Q: What does PBEsol give for Ti in Fm-3m?
A: The cell parameter a is 4.048 Å, the ρ is 4.793 g/cm^3 and the mean nearest-neighbor separation is 2.862 Å.
In experiments on Ti (P63/mmc), the density is 4.5 g/cm³ (wire). In experiments on Ti (fcc, Fm-3m), a = 4.116 Å (film, nanostructure, nanocrystalline, ECR plasma sputtered on NaCl, X-ray and electron diffraction).

Q: What does PBEsol give for RuCo4Ni2 in Cm ((010) plane strained biaxially by -0.8%)?
A: The cell parameter a is 10.73 Å, the b lattice parameter is 2.497 Å, the lattice parameter c is 6.041 Å, the ρ is 10.05 g/cm^3, the mean nearest-neighbor separation is 2.416 Å and the min. Ru–1NN distance is 2.464 Å.

Q: What does PBEsol give for SnGe9 in Imm2?
A: The cell parameter a is 4.081 Å, the b lattice parameter is 20.41 Å, the lattice parameter c is 5.770 Å, the ρ is 5.338 g/cm^3 and the mean nearest-neighbor separation is 2.477 Å.

Q: What does PBEsol give for In2NP in Pmc21 (-1% uniaxial strain parallel to [100])?
A: The cell parameter a is 3.791 Å, the b lattice parameter is 6.673 Å, the lattice parameter c is 6.276 Å, the ρ is 5.744 g/cm^3, the mean nearest-neighbor separation is 2.264 Å and the min. In–1NN distance is 2.173 Å.

Task: estimate the PBE result for kagome LuMn6Sn6 in P6/mmm.
Answer: cell parameter a 5.433 Å, lattice parameter c 8.965 Å, ρ 8.816 g/cm^3 and mean nearest-neighbor separation 2.758 Å
Measurements on it find a = 5.508, c = 8.989 Å (powder X-ray diffraction).

Q: What does PBE+U give for RbDyCoO3 in C2/m?
A: The cell parameter a is 12.81 Å, the b lattice parameter is 3.911 Å, the lattice parameter c is 7.740 Å and the β (conventional cell) is 103.9 °.

Task: estimate the rev-vdW-DF2 result for Pb4S2SeTe in Pm.
Answer: cell parameter a 4.395 Å, b lattice parameter 4.355 Å, lattice parameter c 12.40 Å, ρ 7.695 g/cm^3, mean nearest-neighbor separation 2.942 Å and β (conventional cell) 90.57 °

Task: estimate the PBE+U result for CuCrF5 in Pnma.
Answer: cell parameter a 6.244 Å, b lattice parameter 7.655 Å and lattice parameter c 8.008 Å

Q: What does PBE give for cubic Hf3N4 ((111) plane strained biaxially by +2%)?
A: The cell parameter a is 6.767 Å, the ρ is 12.69 g/cm^3, the mean nearest-neighbor separation is 2.179 Å, the min. N–1NN distance is 2.174 Å, the distance from nitrogen to the furthest atom in its first coordination sphere is 2.682 Å and the strain perpendicular to the (111) plane is -1.532 %.
In experiments on unstrained Hf3N4 (I-43d), a = 6.702 Å (powder). In experiments on unstrained Hf3N4 (cubic (c-Hf3N4), I-43d), the density is 13.06 g/cm³.

Task: estimate the LDA result for AgBiBr4 in P2/m (1 GPa).
Answer: cell parameter a 6.269 Å, b lattice parameter 4.052 Å, lattice parameter c 6.749 Å, ρ 6.172 g/cm^3, mean nearest-neighbor separation 2.747 Å and ⟨d⟩ from the Bi site to its 6 NNs 2.845 Å

Q: What does LDA give for zincblende HgTe?
A: The cell parameter a is 6.427 Å, the ρ is 8.211 g/cm^3 and the mean nearest-neighbor separation is 2.783 Å.
As measured, it has a = 6.453 Å (zincblende, 300 K) and a density of 8.17 g/cm³.

Task: estimate the PBE result for CoB in Pnma (-2.4% uniaxial strain parallel to [010]).
Answer: cell parameter a 5.235 Å, b lattice parameter 2.991 Å, lattice parameter c 3.944 Å, ρ 7.501 g/cm^3, mean nearest-neighbor separation 1.958 Å and min. Co–1NN distance 2.100 Å
Measurements on CoB (Pnma) find a = 5.243, b = 3.037, c = 3.948 Å (diffraction, on the paper's own axes). Measurements on unstrained CoB (Pnma) find a density of 7.25 g/cm³ (291 K).

Q: What does PBE give for NiCu in I41/amd ((001) plane strained biaxially by +0.75%)?
A: The cell parameter a is 3.602 Å, the lattice parameter c is 6.998 Å, the ρ is 8.944 g/cm^3, the mean nearest-neighbor separation is 2.511 Å, the min. Ni–1NN distance is 2.511 Å and the distance from nickel to the furthest atom in its first coordination sphere is 2.547 Å.

Task: estimate the PBE result for ScGaO3 in R32.
Answer: cell parameter a 5.210 Å, lattice parameter c 14.11 Å, ρ 4.885 g/cm^3, mean nearest-neighbor separation 2.016 Å, min. O–1NN distance 1.988 Å and distance from oxygen to the furthest atom in its first coordination sphere 2.223 Å

Task: estimate the PBE+U result for LiEuBi in Pnma.
Answer: cell parameter a 8.124 Å, b lattice parameter 4.917 Å and lattice parameter c 8.639 Å

Q: What does PBEsol give for SrZrRu6Si4 in P6/mmm (at 2 GPa)?
A: The cell parameter a is 5.462 Å, the lattice parameter c is 7.222 Å, the ρ is 7.989 g/cm^3, the mean nearest-neighbor separation is 2.508 Å, the min. Ru–1NN distance is 2.367 Å and the distance from ruthenium to the furthest atom in its first coordination sphere is 2.731 Å.

Q: What does PBEsol give for Fe9PtPd2 in Cmmm?
A: The cell parameter a is 5.169 Å, the b lattice parameter is 15.53 Å, the lattice parameter c is 3.691 Å, the ρ is 10.20 g/cm^3, the mean nearest-neighbor separation is 2.579 Å and the min. Pt–1NN distance is 2.584 Å.

Q: What does LDA give for Zn4GeSi3N8 in P-4?
A: The cell parameter a is 4.418 Å, the lattice parameter c is 8.408 Å, the ρ is 5.368 g/cm^3 and the mean nearest-neighbor separation is 1.817 Å.

Task: estimate the PBEsol result for KAuS in Cmcm (-0.8% uniaxial strain along [001]).
Answer: cell parameter a 6.270 Å, b lattice parameter 7.884 Å, lattice parameter c 6.505 Å, ρ 5.538 g/cm^3, mean nearest-neighbor separation 2.602 Å and min. K–1NN distance 3.195 Å
Experiment gives KAuS (Cmcm) a = 6.304, b = 7.85, c = 6.52 Å (diffraction, on the paper's own axes).

Task: estimate the PBE result for In8P7Sb in Cm.
Answer: cell parameter a 28.02 Å, b lattice parameter 4.271 Å, lattice parameter c 7.403 Å, ρ 4.730 g/cm^3, mean nearest-neighbor separation 2.592 Å and β (conventional cell) 95.05 °

Q: What does PBEsol give for SnSi2O6 in C222 (-1.2% uniaxial strain parallel to [010])?
A: The cell parameter a is 5.222 Å, the b lattice parameter is 9.439 Å, the lattice parameter c is 5.912 Å, the ρ is 3.087 g/cm^3, the mean nearest-neighbor separation is 1.654 Å and the min. Si–1NN distance is 1.616 Å.

Task: estimate the PBEsol result for MnFePd6 in P4/mmm ((001) plane strained biaxially by -0.75%).
Answer: cell parameter a 5.385 Å, lattice parameter c 3.874 Å, ρ 11.07 g/cm^3, mean nearest-neighbor separation 2.682 Å, min. Mn–1NN distance 2.693 Å and distance from manganese to the furthest atom in its first coordination sphere 2.727 Å

Q: What does PBEsol give for CoRuNi2Ge4 in Pm?
A: The cell parameter a is 5.553 Å, the b lattice parameter is 3.174 Å, the lattice parameter c is 6.078 Å, the ρ is 8.803 g/cm^3, the mean nearest-neighbor separation is 2.357 Å and the β (conventional cell) is 90.29 °.

Task: estimate the PBE result for Y5Si3C in P63/mcm (+2.4% uniaxial strain parallel to [1-100]).
Answer: cell parameter a 8.601 Å, lattice parameter c 6.381 Å, ρ 4.464 g/cm^3, mean nearest-neighbor separation 2.768 Å, min. Si–1NN distance 2.983 Å and distance from silicon to the furthest atom in its first coordination sphere 3.187 Å